Lu2Cr2WO12 (Fddd); r²SCAN; atomic volume: 14.1 Å^3/atom
TaPt3 (Pmmn); r²SCAN; atomic volume: 15.6 Å^3/atom [experimental value: volume 15.39 Å³/atom (diffraction)]
tetragonal dimanganese boride (I4/mcm); r²SCAN; atomic volume: 9.2 Å^3/atom [experimental value: volume 9.29 Å³/atom (diffraction)]
ordered Sr0.5Ca0.5HfO3 (Pmc2_1); r²SCAN+rVV10; atomic volume: 13.1 Å^3/atom
Ba3V4O13 (C2/c); HSE; atomic volume: 17.1 Å^3/atom [experimental value: volume 16.68 Å³/atom (diffraction)]
MoTe6O6F30 (P-1); r²SCAN+rVV10; atomic volume: 13.3 Å^3/atom
NaLaTa2O7 (Imma); GGA-PBEsol; atomic volume: 13.2 Å^3/atom
BiVWO7 (P2_1); r²SCAN+rVV10; atomic volume: 12.3 Å^3/atom